{"formula": "ZrTi3V2N6 (zirconium titanium vanadium nitride)", "sg": "Pmm2", "xc": "GGA-PBEsol", "cell parameter a [Å]": 2.991, "unit-cell parameter b [Å]": 4.245, "c-axis lattice parameter [Å]": 8.967, "ρ_calc [g/cc]": 6.137, "⟨d_NN⟩ [Å]": 2.078, "minimum distance from N to its nearest neighbors [Å]": 2.028}
{"formula": "demicheleite-(Br) (BiSBr)", "sg": "Pnma", "case": "+1.2% uniaxial strain along [010]", "xc": "DFT-LDA", "average electron effective mass [mₑ]": 0.39}
{"formula": "Hf4ZrN5 (hafnium zirconium nitride)", "sg": "R-3m", "case": "(0001)-plane biaxial strain: -1%", "xc": "PET-MAD-S 1.6 (machine-learned potential)", "E_strained − E_unstrained [meV atom⁻¹]": 2.615, "average in-plane stress (σ_xx + σ_yy)/2 (tensile > 0) [GPa]": -3.582}
{"formula": "In3GaSb4 (indium gallium antimonide)", "sg": "P-43m", "xc": "DFT-LDA", "ΔH_f [eV atom⁻¹]": -0.09}
{"formula": "willemite-II Si3N4", "sg": "I-43d", "xc": "r²SCAN", "theoretical E_g [eV]": 4.64, "experiment": "Si3N4 (amorphous): band gap = 5.0 eV (298 K)"}
{"formula": "hexagonal zinc telluride", "sg": "P6_3mc", "xc": "PET-MAD-S 1.6 (machine-learned potential)", "cell volume per atom [Å³ per atom]": 28.5, "experiment": "volume = 27.59 Å³/atom (diffraction)"}
{"formula": "SrTiO3 (strontium titanate)", "sg": "P6_3/mmc", "case": "(0001)-plane biaxial strain: +2.4%", "xc": "GGA-PBE", "cell parameter a [Å]": 5.761, "c-axis lattice parameter [Å]": 13.68, "ρ_calc [g/cc]": 4.649, "⟨d_NN⟩ [Å]": 2.116, "minimum distance from Sr to its nearest neighbors [Å]": 2.666, "maximum distance from Sr to its first-shell neighbors [Å]": 2.900, "experiment": "unstrained SrTiO3 (Pm-3m): density = 5.13 g/cm³ (synthetic)"}
{"formula": "NaKNiF4 (sodium potassium nickel fluoride)", "sg": "I4mm", "case": "(001)-plane biaxial strain: +1.2%", "xc": "GGA-PBEsol", "maximum site-projected spin moment [μB]": 1.693, "E_strained − E_unstrained [meV atom⁻¹]": 1.036, "average in-plane stress (σ_xx + σ_yy)/2 (tensile > 0) [GPa]": 1.393}
{"formula": "CsGaOS", "sg": "Pmm2", "xc": "GGA-PBE", "remark": "without LO-TO splitting", "highest Γ-point phonon frequency [1/cm]": 416}
{"formula": "Nb3N2", "sg": "R-3m", "case": "on the lattice of Hf3N2", "xc": "GGA-PBE", "density of states within about 0.2 eV of the Fermi energy [states/eV per atom]": 0.508}
{"formula": "Si5C4Ge", "sg": "I-4", "case": "(001)-plane biaxial strain: -1%", "xc": "HSE06@PBE", "theoretical E_g [eV]": 1.52}
{"formula": "Re2SSeTe2", "sg": "P3m1", "xc": "rev-vdW-DF2", "ΔH_f [eV atom⁻¹]": 0.02}
{"formula": "BiSbTe3", "case": "2D sheet, uniaxial strain ε_yy = +1.5%, y in-plane and ⊥ shortest lattice vector", "xc": "GGA-PBEsol", "IP [eV]": 5.18}
{"formula": "AgCu2In", "sg": "P4/mmm", "xc": "GGA-PBE", "density of states within about 0.2 eV of the Fermi energy [states/eV per atom]": 0.283, "G_H [GPa]": 25.25, "E_Hill [GPa]": 69.84, "polycrystalline Poisson's ratio ν (Hill average)": 0.383, "polycrystalline longitudinal sound velocity [km/s]": 3.823, "isotropic aggregate V_S [km/s]": 1.664}
{"formula": "cubic perovskite yttrium orthoaluminate", "sg": "Pm-3m", "xc": "DFT-LDA", "lowest Γ-point phonon frequency excluding acoustic modes (imaginary reported as negative) [1/cm]": -62.63, "mean electronic dielectric constant ε_∞": 4.645, "experiment": "YAlO3 (orthorhombic distorted perovskite (Pbnm), Pnma): electronic permittivity = 3.625 (single crystal, along b, 300 K, spectroscopic ellipsometry)"}
{"formula": "NaAg2AsS4", "sg": "I-42m", "case": "in the unit cell of NaAg2SbS4", "xc": "RPBE", "theoretical E_g [eV]": 1.00}
{"formula": "TiSSe", "sg": "R3m", "xc": "optB88-vdW", "remark": "doubtful", "density of states within about 0.2 eV of the Fermi energy [states/eV per atom]": 0.291}
{"formula": "NiAs-type platinum monobismuthide", "case": "under 4.5 GPa", "xc": "rev-vdW-DF2", "theoretical E_g [eV]": 0.00, "experiment": "PtBi (B8_1, P63/mmc) at ambient pressure: band gap = 0 eV (a metal, no gap)"}
{"formula": "Pb2HfSnO6 (lead hafnium tin oxide)", "sg": "P4/mmm", "xc": "GGA-PBE", "cell volume per atom [Å³ per atom]": 14.2}
{"formula": "Ca2NiWO6 (calcium nickel tungsten oxide)", "sg": "I4/m", "case": "in the unit cell of Sr2NiWO6", "xc": "GGA-PBE", "maximum site-projected spin moment [μB]": 1.589, "experiment": "Ca2NiWO6 (P21/c): ordered moment = 1.94 μB (for Ni, at 10 K, by neutron diffraction, on a powder)"}
{"formula": "MgAg2SiS4", "sg": "P1", "xc": "GGA-PBEsol", "m_h* (harmonic average over directions) [mₑ]": 0.613, "energy relative to the I-4 ordering [meV atom⁻¹]": 20.29}
{"formula": "MgPbO2 (magnesium lead oxide)", "sg": "P4/nmm", "case": "uniaxial strain ε = +1.6% along [001]", "xc": "HSE06@PBE", "theoretical E_g [eV]": 2.86}
{"formula": "Mg2ZnO3", "sg": "P-3m1", "case": "+0.8% uniaxial strain along [1-100]", "xc": "GLLB-SC", "theoretical E_g [eV]": 5.59}
{"formula": "GeSiO4", "sg": "P2", "xc": "HSE06@PBE", "theoretical minimum direct band gap [eV]": 6.345}
{"formula": "BaCaTi2O6 (barium calcium titanium oxide)", "sg": "P4/mmm", "case": "(001)-plane biaxial strain: +1.5%", "xc": "GGA-PBEsol", "remark": "doubtful", "E_strained − E_unstrained [meV atom⁻¹]": 5.812}
{"formula": "B2 ScRu", "sg": "Pm-3m", "case": "under 8 GPa", "xc": "GGA-PBEsol", "remark": "without LO-TO splitting", "highest Γ-point phonon frequency [1/cm]": 239}
{"formula": "Na2TaNbO6 (sodium tantalum niobium oxide)", "sg": "R3", "xc": "MACE-MPA-0 (machine-learned potential)", "elastic tensor component C44 [GPa]": 26.38, "polycrystalline Poisson's ratio ν (Hill average)": 0.275, "polycrystalline longitudinal sound velocity [km/s]": 4.998, "isotropic aggregate V_S [km/s]": 2.786, "θ_D from elastic constants [K]": 388.4}
{"formula": "Mg2TiGeO6", "sg": "R3", "xc": "PET-OMat-S (machine-learned potential)", "lowest Γ-point phonon frequency excluding acoustic modes (imaginary reported as negative) [1/cm]": 185.8}
{"formula": "α-MnS", "sg": "Fm-3m", "case": "at 3 GPa", "xc": "DFT-LDA", "remark": "not the ground state; without LO-TO splitting", "highest Γ-point phonon frequency [1/cm]": 300, "experiment": "MnS (rock salt, Fm-3m) at ambient pressure: highest zone-centre phonon = 185 cm⁻¹ (infrared reflectance)"}
{"formula": "ScBiSb2Se2Te4", "case": "sheet, -1.5% uniaxial strain along a shortest lattice vector", "xc": "GGA-PBE", "remark": "doubtful", "electron affinity [eV]": 4.50}
{"formula": "tetragonal BaNi2As2", "sg": "I4/mmm", "case": "+2.25% biaxial strain in the (001) plane", "xc": "GGA-PBE", "N(E_F) [states/eV per atom]": 0.721}
{"formula": "SrCaMn2Bi4 intermetallic", "sg": "P4mm", "case": "+2.4% strain along the [100] axis, no transverse cell relaxation", "xc": "GGA-PBE", "remark": "not the ground state", "spin polarization around the Fermi energy [%]": -25.52, "maximum site-projected spin moment [μB]": 3.813, "E_strained − E_unstrained [meV atom⁻¹]": 3.386, "tension-positive uniaxial stress [GPa]": 1.635}